| crystal | space group | functional | result | observed |
|---|---|---|---|---|
| TiTe₂ | P6₃mc | r2SCAN+rVV10 | computed energy gap 0.00 eV | TiTe2 (P-3m1): band gap 0 eV (metallic, no gap) |
| NaGdTiO₄ | Pbcm | r2SCAN | average Bader charge of Na 0.89 e; average Bader charge of Gd 2.14 e; average Bader charge of Ti 2.27 e; average Bader charge of O -1.33 e | - |